DFT results

Au2 In2 Sb1 Sn1 (P-4m2) was studied in PBEsol, where its formation energy from the elements equals -0.15 eV/atom.
Within PBE+U, Ag2 Cr1 F14 Zr2 (C2) is found to have a largest on-site spin moment of 2.900 μB.
Within PBE+U, PrBi2O4Cl (P4/mmm) is found to have a net spin moment of 0.25 Bohr magnetons per atom.
Within GW (G₀W₀@PBE), Li2O (Pn-3m) is found to have a computed direct band gap of 4.990 eV.
Within LDA, Pt1 Si2 Ti1 (Pmma) is found to have a density of states within about 0.4 eV of the Fermi energy of 0.551 states/eV per atom.
CeB6 (cerium hexaboride) (Pm-3m) was studied in r2SCAN, where its frequency of the lowest Γ-point optical mode (negative values denote imaginary frequencies) equals 183.0 1/cm.
Ge7 Si1 (C2/m) was studied in Tersoff (force field), where its volume per atom equals 22.3 Å3/atom.
luzonite-type In3GaAs4 (P-43m) was studied in r2SCAN+D4, where its computed direct band gap equals 0.246 eV. Measurements on In0.75Ga0.25As (alloy, F-43m) find a band gap of 0.57 eV (12 K, band-to-band photoluminescence peak).
Within PBEsol, rocksalt hafnium carbide (Fm-3m) is found to have a ν_VRH of 0.199, a longitudinal sound speed in the polycrystalline material of 6.302 km/s, a transverse sound velocity v_t of the polycrystalline aggregate of 3.862 km/s and a Debye temperature Θ_D from the average sound velocity of 549.7 K. Experiment gives it a Poisson's ratio of 0.17 (298 K, approximate value) and a Debye temperature of 553 K (from elastic constants, per gram-atom basis, average or preferred value).
Cd1 Gd1 Hg1 Pt1 (F-43m) was studied in PET-OMat-S (machine-learned potential), where its volume per atom equals 21.9 Å3/atom.
half-Heusler lithium zinc phosphide (uniaxial strain ∥ [110]: +1.5%) was studied in SCAN, where its average electron effective mass equals 0.33 m₀.
CdI2-type platinum diselenide was studied in PBE+D3(BJ) (remark: doubtful), where its mean magnitude of the group velocity on the Fermi surface equals 3.783 10⁵ m/s.